DFT results

When Li2ZnI4 (Pnma) is measured, the volume is 31.79 Å³/atom (diffraction). Within r²SCAN+rVV10, olivine-type Li2ZnI4 is found to have a mean atomic volume of 31.0 A^3/atom.
Experimentally, CsCrCl3 (P63mc) has a volume of 28.38 Å³/atom (diffraction). Within r²SCAN+rVV10, monoclinic CsCrCl3 (space group P21/c, monoclinic) is found to have a mean atomic volume of 28.2 A^3/atom.
In experiments on Tl2O (R-3m), the volume is 22.51 Å³/atom (diffraction). Within rev-vdW-DF2, tetragonal Tl2O (space group P-4m2, tetragonal) is found to have a mean atomic volume of 25.1 A^3/atom.
orthorhombic CsKHg2I6 (space group C2221, orthorhombic) was studied in PBE, where its mean atomic volume equals 91.8 A^3/atom.
Within PBE, rhombohedral Ag3S8 (space group R-3, rhombohedral) is found to have a mean atomic volume of 21.3 A^3/atom.
Within r²SCAN+U, tetragonal CuNi4O5 (space group I4/m, tetragonal) is found to have a mean atomic volume of 9.2 A^3/atom.
In the lab, CaTa2O6 (Pnma) shows a volume of 12.41 Å³/atom (diffraction). orthorhombic CaTa2O6 (space group Aea2, orthorhombic) was studied in r2SCAN, where its mean atomic volume equals 12.5 A^3/atom.
Within r²SCAN+U, monoclinic MnWICl4 (space group C2, monoclinic) is found to have a mean atomic volume of 32.0 A^3/atom.
Experiment gives FeF3 (R-3c) a volume of 12.98 Å³/atom (diffraction). Within r²SCAN+U, hexagonal FeF3 (space group P63/mmc, hexagonal) is found to have a mean atomic volume of 14.4 A^3/atom.
Within r2SCAN, BaSrPdH4 (space group Pnma) is found to have a mean atomic volume of 15.6 A^3/atom.
Within r2SCAN, hexagonal Lu3Ru11B4 (space group P6/mmm, hexagonal) is found to have a mean atomic volume of 14.2 A^3/atom.
Within r2SCAN, SrB (space group Cmcm) is found to have a mean atomic volume of 23.9 A^3/atom.